According to DFT (LDA), NiMn intermetallic [R-3m] (-3% (0001) biaxial strain) has a DOS within ~0.2 eV of EF of 1.559 states/eV per atom, a mean Fermi velocity ⟨vF⟩ of 2.982 10⁵ m/s, a total energy per atom referenced to zero strain of 41.72 meV/atom and a mean biaxial stress (tension positive) of -23.55 GPa.
According to DFT-PBE, wurtzite MgS has a V/N of 23.0 Å3/atom. As measured, MgS (Fm-3m) has a volume of 17.61 Å³/atom (diffraction).
According to DFT-PBE, VWGe2Si2 [Amm2] has a DOS within ~0.2 eV of EF of 0.356 states/eV per atom.
At the PET-MAD-S 1.6+D3(BJ) (machine-learned potential) level, In4TeSeS2 [P3m1] shows a c44 of 9.37 GPa and a Poisson's ratio (Voigt–Reuss–Hill average) of 0.278.